Simulation summary

Calculations on the monoclinic Ga3AlP3As (010) surface (Cm) (d_slab = 5.9 Å) with GLLB-SC yield a calculated minimum vertical band gap of 1.414 eV.

Calculations on an atomically thin sheet of rhombohedral ZnBi2Te4 (R-3m) (number of layers: 2) with HSE06 hybrid DFT yield a calculated minimum vertical band gap of 0.913 eV.

Calculations on an atomically thin sheet of rhombohedral Bi2Se3 (number of layers: 2) with DFT-LDA yield a calculated minimum vertical band gap of 0.454 eV. As measured, Bi2Se3 (tetradymite-type layered, R-3m) has an optical gap of 0.82 eV (few layers, film, 2 layers, optical absorption).

Calculations on the orthorhombic BiSbSe3 (100) surface (Pnma) (d_slab = 11.6 Å) with DFT (PBEsol) yield a calculated minimum vertical band gap of 0.982 eV.

Calculations on the zinc-blende AlP (110) surface (F-43m) (d_slab = 11.6 Å) with HSE06@PBE yield a calculated minimum vertical band gap of 2.440 eV. Experimentally, bulk AlP (F-43m) has a smallest direct gap of 3.62 eV.

Calculations on the trigonal InGaN2 (11-20) surface (P3m1) (d_slab = 8.4 Å) with HSE06@PBE yield a calculated minimum vertical band gap of 1.697 eV. In experiments on In0.5Ga0.5N (alloy, wurtzite, P63mc), the band gap is 1.75 eV (film, 295 K, optical absorption).

With HSE06@PBE, we obtain for Ge2SiN4 (P21/m) a calculated minimum vertical band gap of 4.584 eV.

Calculations on the chalcopyrite CuGaSe2 (110) surface (d_slab = 4.0 Å) with PBE+U yield a calculated minimum vertical band gap of 2.131 eV. In experiments on bulk CuGaSe2 (I-42d), the band gap is 1.69 eV (single crystal, listed with 7.7 K photoluminescence data).

Calculations on an atomically thin sheet of monoclinic Sb4Se3Te3 (C2/m) (number of layers: 2) with HSE06 hybrid DFT yield a calculated minimum vertical band gap of 0.627 eV.

With HSE06@PBE, we obtain for the orthorhombic SiGe (001) surface (Pmma) (film thickness: 5.6 Å, termination: H) a calculated minimum vertical band gap of 2.585 eV.

With WC, we obtain for the orthorhombic LiAgF2 (100) surface (Pmn21) (d_slab = 9.4 Å) a calculated minimum vertical band gap of 1.577 eV.

With HSE06@PBE, we obtain for the monoclinic Si (001) surface (C2/m) (film thickness: 7.9 Å, termination: H) a calculated minimum vertical band gap of 1.969 eV. In the lab, bulk Si (Fd-3m) shows a smallest direct gap of 3.4 eV (298 K, at Γ).

With GLLB-SC, we obtain for the trigonal CdZnSe2 (11-20) surface (P3m1) (d_slab = 4.1 Å) a calculated minimum vertical band gap of 4.176 eV. Experiment gives bulk CdZnSe2 (alloy, F-43m) a band gap of 2.1 eV (experimental value quoted from Adachi's 2009 compilation).

Calculations on the (11-20) surface of CdHgSSe (R3m) (6.4 Å film) with HSE06 hybrid DFT yield a calculated minimum vertical band gap of 2.061 eV.

Calculations on an atomically thin sheet of monoclinic As2Se3 (C2/m) (number of layers: 2) with PBE+D3 yield a calculated minimum vertical band gap of 0.837 eV. Experiment gives bulk As2Se3 (phase not stated) a smallest direct gap of 2.2 eV (single crystal, optical absorption and photoconduction).

With DFT (PBEsol), we obtain for the tetragonal BaAl2Te4 (100) surface (I422) (d_slab = 12.7 Å) a calculated minimum vertical band gap of 1.796 eV.

With DFT (PBE), we obtain for the trigonal Al2AsBi (11-20) surface (P3m1) (d_slab = 8.6 Å) a calculated minimum vertical band gap of 1.190 eV.

With HSE06@PBE, we obtain for the trigonal GaAlN2 (11-20) surface (P3m1) (d_slab = 6.3 Å) a calculated minimum vertical band gap of 3.533 eV.

With PBE+D4, we obtain for the zinc-blende ZnO (110) surface (d_slab = 11.5 Å) a calculated minimum vertical band gap of 1.092 eV. In experiments on bulk ZnO (zinc blende, F-43m), the band gap is 3.27 eV.

Calculations on the trigonal SbPbAsO6 (11-20) surface (P312) (d_slab = 5.2 Å) with r2SCAN meta-GGA yield a calculated minimum vertical band gap of 3.588 eV.

With HSE06@PBE, we obtain for claudetite (As2O3) a calculated minimum vertical band gap of 5.114 eV. In the lab, As2O3 (P21/c) shows a band gap of 4.0 eV (monoclinic).

With HSE06 hybrid DFT, we obtain for the trigonal SnSi3 (11-20) surface (P3m1) (film thickness: 4.1 Å, termination: H) a calculated minimum vertical band gap of 3.822 eV.

Calculations on the 2H-GaSb (10-10) surface (d_slab = 11.2 Å) with WC yield a calculated minimum vertical band gap of 0.628 eV. Measurements on GaSb (P63mc) find a band gap of 0.84 eV (nanostructure, monochromated valence EELS onset).

Calculations on a sheet of NbMoReS6 (Cm) (2 layers) with PBE0 yield a calculated minimum vertical band gap of 2.364 eV.